DFT results

PBE+D3(BJ) gives trigonal Te (uniaxial strain ∥ [11-20]: +0.8%) a lowest zone-center optical phonon frequency (negative if imaginary) of 80.59 cm^-1.
MACE-MPA-0 (machine-learned potential) gives Cu7InO4 (#12) ((001) biaxial strain, ε∥ = -3%, ε⊥ = 0) (remark: without LO-TO splitting) a highest phonon wavenumber at q = 0 (without LO–TO splitting) of 659 cm^-1.
PET-OMat-S (machine-learned potential) predicts that ordered MnSe0.5Te0.5 (#8) (remark: doubtful) has a formation energy of -0.21 eV atom⁻¹.
In experiments on unstrained LiOH (P4/nmm), the density is 1.46 g/cm³ (293 K). In experiments on unstrained LiOH (PH4I type (B10), P4/nmm), a = 3.55, c = 4.33 Å. PBE+D3(BJ) predicts that LiOH (P4/nmm) (+0.75% uniaxial strain along [100]) has a lattice constant c of 4.049 Å, a mass density of 1.587 g/cm³, an average nearest-neighbour interatomic distance of 1.295 Å, a distance from hydrogen to the closest atom in its first coordination shell of 0.970 Å, a first-shell H bond distance (max.) of 0.970 Å and an average transverse strain of -0.228 %.
DFT-PBEsol gives GeSn2 (#119) (remark: doubtful) a mean density of states in a window of roughly ±0.2 eV centred on EF of 0.079 states/eV per atom.
DFT-PBE predicts that Sr2TiMoO6 (I4/m) (-3% uniaxial strain along [100]) (remark: doubtful) has a net magnetic moment μ of 0.02 Bohr magnetons per atom.
PET-OMAD-S (machine-learned potential) gives Ga4N3As (#25) an atomic volume of 13.6 Å³ per atom.
DFT-PBEsol predicts that YAgOS (#25) (remark: doubtful) has a relative permittivity εr (electronic contribution, averaged over directions) of 7.253 and a static refractive index n(0) averaged over directions of 2.693.
PBE+U predicts that RuCo5O8 (Cm) has a formation energy of -1.35 eV atom⁻¹.
As measured, RbBr (Fm-3m) has a volume of 40.65 Å³/atom (diffraction). DFT (r2SCAN) predicts that CsCl-type RbBr (#221) has an atomic volume of 35.2 Å³ per atom.
SevenNet-l3i5 (machine-learned potential) predicts that Zn2MgO3 (#156) (+1.5% (0001) biaxial strain) has an atomic volume of 12.5 Å³ per atom.
PET-OMat-S (machine-learned potential) predicts that AlHf6BSb (#174) has a c44 of 89.14 GPa.
SevenNet-l3i5 (machine-learned potential) predicts that Sn2CaSrO6 (#121) (remark: without LO-TO splitting) has a highest phonon wavenumber at q = 0 (without LO–TO splitting) of 717 cm^-1.
DFT (r2SCAN) predicts that InGaN2 (P3m1) (+3% biaxial strain in the (11-20) plane, other dimensions held) has a conduction-band effective mass of 0.05 m_0.
DFT (r2SCAN) gives a 2D form of MoS2 a mean 2D Young's modulus of 131.7 N/m.
optB88-vdW predicts that ordered Cd0.5Zn0.5O (#141) has an atomic volume of 11.7 Å³ per atom.
As measured, Rb2WCl6 (Fm-3m) has a = 10.02 Å (synchrotron powder X-ray diffraction). DFT-PBE gives Rb2WCl6 (Fm-3m) a lattice parameter a of 10.17 Å, a mass density of 3.586 g/cm³ and an average nearest-neighbour interatomic distance of 2.655 Å.
vdW-DF-cx predicts that MoZrN2 (#187) (-0.5% (0001) biaxial strain) has an atomic volume of 12.6 Å³ per atom.
DFT (LDA) gives KGeI3 (#160) (remark: doubtful: the gap is so narrow that the bands may be inverted) a conduction-band effective mass of 0.16 m_0.
DFT-PBE predicts that ordered Sn0.75Ge0.25O2 (#71) has a first-shell O bond distance (max.) of 2.103 Å.
DFT (LDA) predicts that a 2D form of WS2 (remark: doubtful) has a conduction-band effective mass of 0.31 m_0.
DFT-PBEsol gives a 2D form of Bi4HgSnTe8 (remark: doubtful: the gap is so narrow that the bands may be inverted) a directional harmonic mean hole mass ⟨1/mh*⟩⁻¹ of 0.279 m_0.
As measured, Hf3N4 (cubic (c-Hf3N4), I-43d) has a density of 13.06 g/cm³. DFT-PBEsol predicts that Hf3N4 (I-43d) has a mass density of 9.285 g/cm³, an average nearest-neighbour interatomic distance of 2.042 Å, a lattice parameter a of 7.507 Å and a ⟨d⟩ from the Hf site to its 4 NNs of 2.042 Å.
PET-OMat-S (machine-learned potential) gives Al3TaHfC4 (#187) (remark: without LO-TO splitting) a highest phonon wavenumber at q = 0 (without LO–TO splitting) of 825 cm^-1.